First-principles data

According to PBE+D4, a 2D form of In$_{3}$Al$_{2}$GaSe$_{4}$Te$_{2}$ has an E$_{vac}$ − E$_{VBM}$ of 5.55 eV.

According to PBE, Hf3FePd2Ga3 (space group P-6) has an a of 7.241 Å and a length of lattice vector c of 3.304 Å.

At the r2SCAN level, Na$_{2}$La$_{2}$Si$_{3}$O$_{10}$ (space group I4/mmm, #139) shows an average electron effective mass of 1.24 m_e.

According to LDA, HfSi (space group P6$_{3}$/mmc, #194) (remark: doubtful) has a DOS within ~0.2 eV of E$_{F}$ of 0.274 states/eV per atom and an average Fermi velocity of 5.048 10⁵ m/s.

According to PBE, Na$_{4}$IrO$_{4}$ (space group I4/m, #87) ([110] axis strained uniaxially by -3.6%) has a length of lattice vector c of 4.823 Å, a volumetric mass density of 4.712 g/cm³, a ⟨d$_{NN}$⟩ of 2.094 Å, a smallest first-neighbour distance of iridium of 1.932 Å, a maximum first-shell Ir–neighbour separation r$_{max}$ of 1.937 Å and an average transverse strain of 0.690 %. As measured, unstrained Na4IrO4 (tetragonal, I4/m) has a = 7.184, c = 4.725 Å (300 K, powder XRD).

At the PBE+D3 level, Au$_{3}$AgIn (space group P3m1, #156) shows an atomic volume of 20.4 Å³/atom.

At the PET-OMAD-S+D3(BJ) (machine-learned potential) level, ordered Cd$_{0.75}$Zn$_{0.25}$Te$_{0.5}$Se$_{0.5}$ (space group Amm2, #38) ([001] axis strained uniaxially by -2.4%) shows an atomic volume of 28.4 Å³/atom.

According to r2SCAN, IrRu$_{7}$Ge$_{2}$Si$_{6}$ (space group Pm, #6) has a calculated bandgap energy of 0.00 eV.